{"formula": "Hf2Co2Au", "sg": "P4/mbm", "xc": "PET-OMat-S (machine-learned potential)", "shear modulus (Hill average) [GPa]": 52.05, "Young's modulus (Hill average) [GPa]": 140.8, "elastic constant C11 [GPa]": 219.3, "elastic constant C12 [GPa]": 124.1, "elastic constant C13 [GPa]": 137.5, "elastic constant C33 [GPa]": 192.8}
{"formula": "hexagonal SiSn", "sg": "P63mc, No. 186", "xc": "DFT (PBEsol)", "shear modulus (Hill average) [GPa]": 38.47, "Young's modulus (Hill average) [GPa]": 95.72, "elastic constant C11 [GPa]": 119.8, "elastic constant C12 [GPa]": 38.61, "elastic constant C13 [GPa]": 26.75, "elastic constant C33 [GPa]": 137.2}
{"formula": "Ru5Ir", "sg": "Cmmm", "xc": "PET-OMat-S (machine-learned potential)", "shear modulus (Hill average) [GPa]": 187.4, "Young's modulus (Hill average) [GPa]": 466.0, "Poisson's ratio (Hill average)": 0.243, "longitudinal speed of sound in a polycrystal [km/s]": 6.311, "transverse speed of sound in a polycrystal [km/s]": 3.675, "elastic Debye temperature [K]": 504.6}
{"formula": "tetragonal IrCo", "sg": "I41/amd, No. 141", "xc": "PET-OMat-S (machine-learned potential)", "shear modulus (Hill average) [GPa]": 147.7, "Young's modulus (Hill average) [GPa]": 348.7, "elastic constant C11 [GPa]": 315.6, "elastic constant C12 [GPa]": 128.6, "elastic constant C13 [GPa]": 105.8, "elastic constant C33 [GPa]": 327.2}
{"formula": "hexagonal ErTi3N4", "sg": "P63/mmc, No. 194", "xc": "MACE-MPA-0 (machine-learned potential)", "shear modulus (Hill average) [GPa]": 156.6, "Young's modulus (Hill average) [GPa]": 384.6, "elastic constant C11 [GPa]": 427.5, "elastic constant C12 [GPa]": 121.3, "elastic constant C13 [GPa]": 140.9, "elastic constant C33 [GPa]": 463.0}
{"formula": "orthorhombic PbMgSn2Se4", "sg": "Cmmm, No. 65", "xc": "MACE-MPA-0 (machine-learned potential)", "shear modulus (Hill average) [GPa]": 19.65, "Young's modulus (Hill average) [GPa]": 52.05, "Poisson's ratio (Hill average)": 0.324, "longitudinal speed of sound in a polycrystal [km/s]": 3.515, "transverse speed of sound in a polycrystal [km/s]": 1.792, "elastic Debye temperature [K]": 200.2}
{"formula": "Ti2SiMoC4", "sg": "C2/m", "xc": "PET-OMat-S (machine-learned potential)", "shear modulus (Hill average) [GPa]": 153.6, "Young's modulus (Hill average) [GPa]": 385.6, "Poisson's ratio (Hill average)": 0.255, "longitudinal speed of sound in a polycrystal [km/s]": 9.113, "transverse speed of sound in a polycrystal [km/s]": 5.226, "elastic Debye temperature [K]": 805.4}
{"formula": "NbCo4Al5", "sg": "P4/mmm", "xc": "PET-OMat-S (machine-learned potential)", "shear modulus (Hill average) [GPa]": 99.73, "Young's modulus (Hill average) [GPa]": 249.5, "elastic constant C11 [GPa]": 275.6, "elastic constant C12 [GPa]": 105.8, "elastic constant C13 [GPa]": 123.7, "elastic constant C33 [GPa]": 245.5}
{"formula": "monoclinic Zn2Pb5S5Se2", "sg": "Cm, No. 8", "xc": "SevenNet-l3i5 (machine-learned potential)", "shear modulus (Hill average) [GPa]": 12.30, "Young's modulus (Hill average) [GPa]": 32.17, "Poisson's ratio (Hill average)": 0.308, "longitudinal speed of sound in a polycrystal [km/s]": 2.639, "transverse speed of sound in a polycrystal [km/s]": 1.391, "elastic Debye temperature [K]": 153.0}
{"formula": "hexagonal BaHOBr", "sg": "P63mc, No. 186", "xc": "DFT (r2SCAN)", "shear modulus (Hill average) [GPa]": 10.24, "Young's modulus (Hill average) [GPa]": 27.65, "elastic constant C11 [GPa]": 51.41, "elastic constant C12 [GPa]": 25.83, "elastic constant C13 [GPa]": 16.29}
{"formula": "hexagonal Hf2TeSe", "sg": "P-6m2, No. 187", "xc": "SevenNet-l3i5 (machine-learned potential)", "shear modulus (Hill average) [GPa]": 59.70, "Young's modulus (Hill average) [GPa]": 152.9, "elastic constant C11 [GPa]": 164.7, "elastic constant C12 [GPa]": 78.65, "elastic constant C13 [GPa]": 82.83, "elastic constant C33 [GPa]": 243.1}
{"formula": "tetragonal Ti8AgAuAl6", "sg": "I4/mmm, No. 139", "xc": "MACE-MPA-0 (machine-learned potential)", "shear modulus (Hill average) [GPa]": 64.18, "Young's modulus (Hill average) [GPa]": 165.6, "elastic constant C11 [GPa]": 179.6, "elastic constant C12 [GPa]": 98.67, "elastic constant C13 [GPa]": 110.6, "elastic constant C33 [GPa]": 186.1}
{"formula": "triclinic SnPTe3", "sg": "P-1, No. 2", "xc": "PET-OMAD-S (machine-learned potential)", "shear modulus (Hill average) [GPa]": 11.25, "Young's modulus (Hill average) [GPa]": 29.48, "highest zone-centre vibration of the computed cell [cm⁻¹]": 271.5, "energy relative to the P21/m order [meV/atom]": 17.78, "Poisson's ratio (Hill average)": 0.311, "longitudinal speed of sound in a polycrystal [km/s]": 2.607}
{"formula": "SrSbO3", "sg": "C2/m", "xc": "DFT (PBEsol)", "shear modulus (Hill average) [GPa]": 48.24, "Young's modulus (Hill average) [GPa]": 129.5, "Poisson's ratio (Hill average)": 0.342, "longitudinal speed of sound in a polycrystal [km/s]": 5.794, "transverse speed of sound in a polycrystal [km/s]": 2.837}
{"formula": "FeIr2Al4", "sg": "I4/mmm", "xc": "MACE-MPA-0 (machine-learned potential)", "shear modulus (Hill average) [GPa]": 91.91, "Young's modulus (Hill average) [GPa]": 235.1, "elastic constant C11 [GPa]": 264.3, "elastic constant C12 [GPa]": 138.4, "elastic constant C13 [GPa]": 119.3, "elastic constant C33 [GPa]": 315.1}
{"formula": "cubic MoMnFeAl", "sg": "F-43m, No. 216", "xc": "PET-OMat-S (machine-learned potential)", "shear modulus (Hill average) [GPa]": 114.7, "Young's modulus (Hill average) [GPa]": 294.8, "elastic constant C11 [GPa]": 384.1, "elastic constant C12 [GPa]": 152.1, "elastic constant C44 [GPa]": 113.7, "Poisson's ratio (Hill average)": 0.286}
{"formula": "trigonal K2LiMnH6", "sg": "P-3m1, No. 164", "xc": "DFT-LDA", "shear modulus (Hill average) [GPa]": 11.74, "Young's modulus (Hill average) [GPa]": 29.43, "elastic constant C11 [GPa]": 45.36, "elastic constant C12 [GPa]": 14.22, "elastic constant C13 [GPa]": -2.15, "elastic constant C33 [GPa]": 68.47}
{"formula": "tetragonal YPd5Te", "sg": "P4/mmm, No. 123", "xc": "MACE-MPA-0 (machine-learned potential)", "shear modulus (Hill average) [GPa]": 35.08, "Young's modulus (Hill average) [GPa]": 95.49, "elastic constant C11 [GPa]": 143.8, "elastic constant C12 [GPa]": 97.70, "elastic constant C13 [GPa]": 97.57, "elastic constant C33 [GPa]": 160.1}
{"formula": "rhombohedral LuCr2AlO6", "sg": "R3, No. 146", "xc": "hybrid DFT (HSE06)", "shear modulus (Hill average) [GPa]": 108.7, "Young's modulus (Hill average) [GPa]": 279.2, "elastic constant C11 [GPa]": 374.4, "elastic constant C12 [GPa]": 171.4, "elastic constant C13 [GPa]": 138.3, "elastic constant C33 [GPa]": 314.3}
{"formula": "tetragonal KSrP", "sg": "P4/nmm, No. 129", "xc": "PET-OMAD-S+D3(BJ) (machine-learned potential)", "shear modulus (Hill average) [GPa]": 7.44, "Young's modulus (Hill average) [GPa]": 20.03, "elastic constant C11 [GPa]": 39.51, "elastic constant C12 [GPa]": 5.04, "elastic constant C13 [GPa]": 17.61, "elastic constant C33 [GPa]": 37.63}
{"formula": "monoclinic FeNi4Cu2", "sg": "C2/m, No. 12", "xc": "PET-OMat-S (machine-learned potential)", "shear modulus (Hill average) [GPa]": 76.51, "Young's modulus (Hill average) [GPa]": 199.6, "Poisson's ratio (Hill average)": 0.304, "longitudinal speed of sound in a polycrystal [km/s]": 5.531, "transverse speed of sound in a polycrystal [km/s]": 2.934, "elastic Debye temperature [K]": 437.0}
{"formula": "orthorhombic Fe4CoNi3", "sg": "Fmm2, No. 42", "xc": "MEAM (force field)", "remark": "not the ground state", "shear modulus (Hill average) [GPa]": 68.05, "Young's modulus (Hill average) [GPa]": 181.6, "highest zone-centre vibration of the computed cell [cm⁻¹]": 305.7, "Poisson's ratio (Hill average)": 0.335, "longitudinal speed of sound in a polycrystal [km/s]": 5.759, "transverse speed of sound in a polycrystal [km/s]": 2.871}
{"formula": "tetragonal Rb2GeBr4", "sg": "I4/mmm, No. 139", "case": "in the Cs2GeBr4 lattice", "xc": "DFT (PBEsol)", "shear modulus (Hill average) [GPa]": 7.26, "Young's modulus (Hill average) [GPa]": 18.20, "elastic constant C11 [GPa]": 38.13, "elastic constant C12 [GPa]": 3.25, "elastic constant C13 [GPa]": 4.32}
{"formula": "Fe2NiB2", "sg": "P4/mbm", "xc": "DFT (PBEsol)", "shear modulus (Hill average) [GPa]": 127.7, "Young's modulus (Hill average) [GPa]": 328.2, "elastic constant C11 [GPa]": 372.2, "elastic constant C12 [GPa]": 169.3, "elastic constant C13 [GPa]": 215.1, "elastic constant C33 [GPa]": 345.1}
{"formula": "cubic YMgAl4", "sg": "F-43m, No. 216", "xc": "MACE-MPA-0 (machine-learned potential)", "shear modulus (Hill average) [GPa]": 31.71, "Young's modulus (Hill average) [GPa]": 82.94, "elastic constant C11 [GPa]": 115.4, "elastic constant C12 [GPa]": 50.07, "elastic constant C44 [GPa]": 31.10, "Poisson's ratio (Hill average)": 0.308}
{"formula": "L12 LaSn3", "xc": "MACE-MPA-0 (machine-learned potential)", "shear modulus (Hill average) [GPa]": 22.67, "Young's modulus (Hill average) [GPa]": 59.32, "elastic constant C11 [GPa]": 71.27, "elastic constant C12 [GPa]": 41.81, "elastic constant C44 [GPa]": 30.26, "Poisson's ratio (Hill average)": 0.308, "lab value": "Young's modulus = 64 GPa (nanoindentation), C11 = 70.5 GPa (295 K, inelastic neutron scattering), C12 = 42 GPa (295 K, inelastic neutron scattering), C44 = 33.5 GPa (295 K, inelastic neutron scattering)"}
{"formula": "trigonal Zr2PdAg3Al2", "sg": "P3m1, No. 156", "xc": "MACE-MPA-0 (machine-learned potential)", "shear modulus (Hill average) [GPa]": 47.79, "Young's modulus (Hill average) [GPa]": 125.7, "elastic constant C11 [GPa]": 177.4, "elastic constant C12 [GPa]": 97.97, "elastic constant C13 [GPa]": 63.13, "elastic constant C33 [GPa]": 216.7}
{"formula": "tetragonal MnCoNi2Al4", "sg": "P4/mmm, No. 123", "xc": "MACE-MPA-0 (machine-learned potential)", "shear modulus (Hill average) [GPa]": 80.32, "Young's modulus (Hill average) [GPa]": 204.4, "elastic constant C11 [GPa]": 284.8, "elastic constant C12 [GPa]": 59.50, "elastic constant C13 [GPa]": 115.7, "elastic constant C33 [GPa]": 199.1}
{"formula": "tetragonal Fe2PtPdNi2", "sg": "P4/mmm, No. 123", "xc": "PET-OMat-S (machine-learned potential)", "shear modulus (Hill average) [GPa]": 75.94, "Young's modulus (Hill average) [GPa]": 196.6, "elastic constant C11 [GPa]": 291.9, "elastic constant C12 [GPa]": 65.47, "elastic constant C13 [GPa]": 125.4, "elastic constant C33 [GPa]": 216.8}
{"formula": "monoclinic PtAg5", "sg": "C2/m, No. 12", "xc": "SevenNet-0 (machine-learned potential)", "shear modulus (Hill average) [GPa]": 20.60, "Young's modulus (Hill average) [GPa]": 58.09, "Poisson's ratio (Hill average)": 0.410, "longitudinal speed of sound in a polycrystal [km/s]": 3.409, "transverse speed of sound in a polycrystal [km/s]": 1.334, "elastic Debye temperature [K]": 173.2}
{"formula": "orthorhombic UAg2", "sg": "Cmcm, No. 63", "xc": "SevenNet-0 (machine-learned potential)", "shear modulus (Hill average) [GPa]": 20.87, "Young's modulus (Hill average) [GPa]": 57.23, "Poisson's ratio (Hill average)": 0.371, "longitudinal speed of sound in a polycrystal [km/s]": 3.039, "transverse speed of sound in a polycrystal [km/s]": 1.377, "elastic Debye temperature [K]": 163.0}
{"formula": "delafossite YCuO2", "sg": "R-3m, No. 166", "xc": "MACE-MPA-0 (machine-learned potential)", "shear modulus (Hill average) [GPa]": 37.62, "Young's modulus (Hill average) [GPa]": 102.1, "elastic constant C11 [GPa]": 172.4, "elastic constant C12 [GPa]": 69.96, "elastic constant C13 [GPa]": 88.49, "elastic constant C33 [GPa]": 257.2}